When hexagonal WSi2 (-4.5% biaxial strain in the (0001) plane, other dimensions held) is calculated with MACE-MPA-0+D3(BJ) (machine-learned potential) (remark: without LO-TO splitting), the ω_max(Γ) is 499 1/cm. Experiment gives WSi2 (I4/mmm) a highest zone-centre phonon of 450 cm⁻¹ (film, Raman scattering). When a 2D form of AlN (-1.6% biaxial strain in its plane) is calculated with DFT-PBE (remark: without LO-TO splitting), the ω_max(Γ) is 923 1/cm.